Crystal & Symmetry & Functional & Remark & Result & experimental value \\
\hline
HgS$_2$SeZn$_2$ & R3m & PET-OMAD-S+D3(BJ) (machine-learned potential) & - & V/N 21.4 Å3/atom & - \\
MoPtTe$_6$V & Cm & r2SCAN+rVV10 & - & ⟨d$_{NN}$⟩ (Te site, 3-fold coordination) 2.713 angstrom & - \\
Ge$_3$HfRu$_4$ & Pmmm & SCAN & doubtful: it includes the strain energy of another functional's geometry & heat of formation -0.49 eV/atom & - \\
Kr & P63/mmc & PBEsol+D3(BJ) & - & V/N 45.6 Å3/atom & - \\
Mn4NiCu5 & P3m1 & DFT (r2SCAN) & not the ground state; doubtful & heat of formation 0.11 eV/atom & - \\
PY$_5$ & R$\bar{3}$m & DFT (r2SCAN) & - & V/N 31.2 Å3/atom & - \\
Al$_5$Ga$_3$N$_7$Sb & P3m1 & hybrid DFT (HSE06) & doubtful: it includes the strain energy of another functional's geometry & heat of formation -1.02 eV/atom & - \\
C18H8N4O2 & C2/m & HSE06+D3 & - & d$_{min}$(O–first shell) 1.226 angstrom; distance from O to its farthest first-shell neighbor 1.226 angstrom & - \\
copper niobium sulfide & I$\bar{4}$2m & PET-OMAD-S (machine-learned potential) & - & V/N 18.1 Å3/atom & Cu3NbS4 (P-43m): volume = 20.80 Å³/atom (294 K, diffraction) \\
Ga$_2$Sb$_2$Se$_3$Te$_3$ & P2/m & r2SCAN+D3(BJ) & - & unit-cell parameter a 6.915 angstrom; b lattice parameter 4.050 angstrom; c 9.741 angstrom; density 6.107 g/cm^3; mean distance to the closest neighbouring atom 2.694 angstrom; conventional unit-cell parameter β 91.85 degrees & - \\
Ru$_2$WZn & P4/mmm & HSE12 & - & bulk modulus K 247 GPa & - \\
C$_8$H$_9$FN$_2$O$_3$ & P$\bar{1}$ & HSE06+D3 & - & theoretical energy gap 4.23 eV & - \\